monoclinic CaO5Si2 [C2/c], on the lattice of CaGe2O5 / DFT-HSE06 / calculated direct band gap 5.820 eV
Pb2ScNbO6 [Fm-3m], on the lattice of Pb2AlNbO6 / DFT-HSE06 / calculated direct band gap 3.625 eV; vs experiment: unstrained Pb2ScNbO6 (alloy, Pm-3m): band gap 3.2 eV (optical absorption edge)
InGaAl2N4 [R3m] / DFT-HSE06 / calculated direct band gap 2.189 eV
tetragonal GeSi3Sn2 [I-4m2], +1% biaxial strain in the (001) plane / r²SCAN+SOC / calculated direct band gap 0.323 eV
monoclinic AsClS [P21/m] / PBEsol+D3 / calculated direct band gap 1.238 eV
YIn2ScN4 [Pm] / DFT-r2SCAN / calculated direct band gap 1.456 eV
MgGeN2 [R-3m], -2% biaxial strain in the (10-10) plane / r²SCANh / calculated direct band gap 4.478 eV; vs experiment: MgGeN2 (Pna21): band gap 4.28 eV (film, optical transmittance)
monoclinic BiSb3SeTe5 [Pm], on the lattice of InSb3SeTe5 / B1WC / calculated direct band gap 0.444 eV